La1 P2 Ru2 (space group I4/mmm, No. 139), (101) surface, 3.8 Å slab / DFT (PBEsol) / density of states within about 0.2 eV of the Fermi level 1.034 states/eV per atom
Ba1 Pb3 (space group R-3m, No. 166), (0001) surface, 14.2 Å slab / r2SCAN meta-GGA / work function 3.1 eV
MoSi2-type Au2Al (space group I4/mmm, No. 139) / r2SCAN meta-GGA / volume 16 Å³/atom
Co2 Ge2 Y1 (space group I4/mmm, No. 139), neutral cobalt vacancy (V_Co), relative to the pure elements, supercell of 25 atoms / DFT (PBEsol) / formation energy 0.8 eV
Ge1 N2 O1 Si1 (space group P21, No. 4), sulfur at the nitrogen position (S_N) (next to 2 Ge and 1 Si), 12.5% S-doped / DFT-LDA / net spin moment of the cell 1 μB / largest spin moment on one atom 0.283 μB
β-GaSe, two-dimensional crystal, 1-layer / PBE0@PBE / calculated smallest direct gap 3.692 eV [experiment: bulk GaSe (P63/mmc): smallest direct gap 1.97 eV (powder, diffuse reflectance)]
Si3C2Ge (space group I-4m2) / MACE-MPA-0 (machine-learned potential) (remark: doubtful: it relaxed to a cell whose proportions differ from the given one's by over 8%) / volume 13 Å³/atom
F6 Li2 Nb1 V1 (space group R3, No. 146) / DFT (PBEsol) (remark: doubtful) / formation energy -2.2 eV/atom
Hf2InC MAX phase (space group P63/mmc, No. 194), (10-10) surface, 8.6 Å slab / DFT (PBE) / mean distance to the nearest neighbour 2.446 Å / distance between the film's outermost nuclei 7.981 Å / shortest distance between two atoms 2.194 Å
C1 Mo1 N1 Nb1 (space group P3m1, No. 156), (11-20) surface, 5.9 Å slab / DFT (PBE) / work function 3.8 eV
epsilon-Ag3Sn, neutral tin antisite on the silver site (Sn_Ag) (site 1 of 2), calculated in a cell of 32 atoms / DFT (PBE) / density of states within about 0.4 eV of the Fermi level 0.306 states/eV per atom
Ge1 Si2 (space group C2/m, No. 12), (100) surface, film thickness: 11.8 Å, termination: H / HSE06@PBE / electron affinity 3.3 eV